First-principles data

[r2SCAN meta-GGA] FeCoP [F-43m]: net spin moment = 0.00 μB per atom
[r2SCAN+U] WMoO6 (tungsten molybdenum oxide) [Pca21]: calculated E_gap = 2.04 eV
[DFT (PBE)] Li5AuO4 (lithium gold oxide) [C2/m]: density = 4.69 g/cm3, energy above the lowest-energy combination of other phases = -17 meV/atom, cohesive energy of the solid = 3.90 eV/atom
[r2SCAN+rVV10] NaLaO2 (sodium lanthanum oxide) [I41/amd]: density = 4.96 g/cm3, energy above the lowest-energy combination of other phases = -63 meV/atom, cohesive energy of the solid = 5.69 eV/atom
[r2SCAN meta-GGA] RbRuIO6 [Imma]: formation energy = -0.90 eV/atom
[r2SCAN meta-GGA] HgF2 (mercury fluoride) [P4/mmm]: net spin moment = 0.00 μB per atom
[r2SCAN+D4] SBrCl3 [I-43m]: V/N = 28.6 Å^3/atom
[DFT (PBE)] intermetallic CaAuIn [Pnma]: formation energy = -0.68 eV/atom
[DFT (PBEsol)] PbHgF6 (lead mercury fluoride) [I4122]: formation energy = -1.65 eV/atom
[r2SCAN meta-GGA] GdRuO3 perovskite: formation energy = -2.38 eV/atom
[r2SCAN meta-GGA] Cu2NiO3 (copper nickel oxide) [Cccm]: net spin moment = 0.00 μB per atom
[r2SCAN meta-GGA] MgOsSi (magnesium osmium silicide) [I4mm]: net spin moment = 0.00 μB per atom
[r2SCAN+U] CsCl-type MnO: formation energy = -1.47 eV/atom [lab value: MnO (manganosite, Fm-3m): formation enthalpy = -92 kcal/mol, or -1.99 eV/atom (298 K)]
[r2SCAN meta-GGA] Ca5Pd6Ge6 (calcium palladium germanide) [Im-3m]: net spin moment = 0.00 μB per atom
[r2SCAN meta-GGA] Cs2Ba(O2)2 [I-42d]: formation energy = -1.50 eV/atom
[r2SCAN meta-GGA] LiAlSiO4 [R3]: V/N = 14.0 Å^3/atom [lab value: LiAlSiO4 (Pna21): volume = 11.54 Å³/atom (diffraction)]
[r2SCAN meta-GGA] Ta9B4C7 [R-3m]: formation energy = -0.69 eV/atom
[G0W0@r2SCAN] AgGaP2S6 [P-31c]: minimum over k of E_c(k) − E_v(k) in r2SCAN-based G0W0 = 2.29 eV, direct QP gap minus fundamental QP gap (G_0W_0 from r2SCAN) = 0.17 eV
[DFT (PBE)] Cs3TlSn4 [R3m]: density = 4.20 g/cm3, energy above the lowest-energy combination of other phases = 65 meV/atom, cohesive energy of the solid = 2.30 eV/atom
[r2SCAN+rVV10] CuCoBr4 (copper cobalt bromide) [P-42c]: calculated E_gap = 0.07 eV
[r2SCAN meta-GGA] Ta2CuSnAs4 (tantalum copper tin arsenide) [I-42m]: net spin moment = 0.00 μB per atom
[r2SCAN meta-GGA] MnNi4Sb (manganese nickel antimonide) [F-43m]: V/N = 12.8 Å^3/atom
[G0W0@r2SCAN] NaTaWO6 (sodium tantalum tungsten oxide) [R3]: calculated smallest vertical QP gap minus fundamental QP gap (G₀W₀ without e–h interaction) = 0.04 eV
[r2SCAN+U] Cs2KCoF6 [Fm-3m], no spin: formation energy = -2.77 eV/atom